First-principles data

An In dopant on a Se site (In_Se) in PdSe2O5 (space group C2/c) (on 1 of 8 sublattice sites) was studied in rVV10, where its theoretical largest gap near EF equals 0.599 eV and its theoretical gap between the highest occupied and lowest unoccupied levels equals 0.000 eV.
Within DFT (LDA), the neutral Cu interstitial (Cu_i) in Zn2Cr3AlSe8 (space group R-3m) (cell size N_atoms = 28) (remark: doubtful: the moment doesn't fit the electron count, so bands are partly filled on this k-mesh) is found to have a theoretical largest gap near EF of 0.279 eV and a theoretical gap between the highest occupied and lowest unoccupied levels of 0.000 eV.
As substituting for N (3-fold site) in P4N6O (space group Pnnm) (1 in 24) was studied in r2SCAN+rVV10, where its theoretical largest gap near EF equals 4.067 eV and its theoretical gap between the highest occupied and lowest unoccupied levels equals 4.067 eV.
Within DD-PBE0, lithium niobite (LiNbO2) is found to have a theoretical largest gap near EF of 2.275 eV and a theoretical gap between the highest occupied and lowest unoccupied levels of 2.275 eV.
Within DFT (LDA), CdZn4O5 (space group Imm2) is found to have a theoretical largest gap near EF of 0.298 eV and a theoretical gap between the highest occupied and lowest unoccupied levels of 0.298 eV.
Within DFT-HSE06, InGa6P7 (space group P1) is found to have a theoretical largest gap near EF of 2.300 eV and a theoretical gap between the highest occupied and lowest unoccupied levels of 2.300 eV.
KPbIrH6 (space group P3m1) was studied in B1WC, where its theoretical largest gap near EF equals 2.856 eV and its theoretical gap between the highest occupied and lowest unoccupied levels equals 2.856 eV.
Within DFT-r2SCAN, a neutral vacancy on the Ni sublattice (V_Ni) in β-NiC2O4 (cell size N_atoms = 28) (remark: not the ground state) is found to have a theoretical largest gap near EF of 0.635 eV and a theoretical gap between the highest occupied and lowest unoccupied levels of 0.000 eV.
A Hg dopant on a Cd site (Hg_Cd) in Cu2CdSiS2Se2 (space group C2) (on 1 of 4 sublattice sites) was studied in evGW0@r2SCAN, where its theoretical largest gap near EF equals 1.081 eV and its theoretical gap between the highest occupied and lowest unoccupied levels equals 1.081 eV.
A Zr dopant on a Ta site (Zr_Ta) (site 2 of 2) in triclinic BiTaO4 (on 1 of 4 sublattice sites) was studied in B1WC, where its theoretical largest gap near EF equals 2.836 eV and its theoretical gap between the highest occupied and lowest unoccupied levels equals 0.000 eV. In experiments on undoped BiTaO4 (P-1), the band gap is 3.06 eV (powder, UV-vis diffuse reflectance).
Within DFT (LDA), a neutral B interstitial in r-BN (space group R3m) (50-atom cell) is found to have a theoretical largest gap near EF of 0.936 eV and a theoretical gap between the highest occupied and lowest unoccupied levels of 0.236 eV. Measurements on undoped BN (3-layer polytype, R3m) find an optical gap of 5.95 eV (8 K, micro-photoluminescence).
Within r2SCAN+D4, a neutral Be vacancy in BeZn3S2Se2 (space group Cmm2) (32-atom cell) (remark: doubtful: the moment doesn't fit the electron count, so bands are partly filled on this k-mesh) is found to have a theoretical largest gap near EF of 2.705 eV and a theoretical gap between the highest occupied and lowest unoccupied levels of 0.000 eV.